Computed values

Pb$_{4}$SnSe$_{4}$Te (R3m), (11-20)-oriented surface, 4.3 Å slab / PBE / computed smallest direct gap 1.323 eV; vs observed: bulk Pb4SnSe4Te (alloy, Fm-3m): band gap 0.14 eV (300 K, handbook value)
CaPbTe$_{2}$ (R-3m), (11-20)-oriented surface, 9.0 Å slab / TPSS / computed smallest direct gap 1.825 eV
LuTaO$_{4}$ (P2/c), (0 0 1)-oriented surface, 10.5 Å slab / PBE / computed smallest direct gap 3.600 eV
In2SeS (P-3m1) / PBE+D2 / computed smallest direct gap 0.555 eV
rocksalt BaS (Fm-3m) / PBEsol / computed smallest direct gap 2.094 eV; vs observed: smallest direct gap 3.94 eV (NaCl type, single crystal, 2 K, direct gap at X point)
ordered InBr$_{0.5}$I$_{0.5}$ (Amm2) / LDA / computed smallest direct gap 0.973 eV
NaHS, slab model of the (100) surface, ≈11-Å-thick layer, indices in the ordered crystal's lattice basis / HSE06@PBE / computed smallest direct gap 4.101 eV
ordered Hf$_{0.5}$Zr$_{0.5}$Se$_{2}$ (C2/m) / HSE06@PBE (remark: doubtful: the step to a band edge, which was taken from another method's bands, may not hold here) / computed smallest direct gap 0.946 eV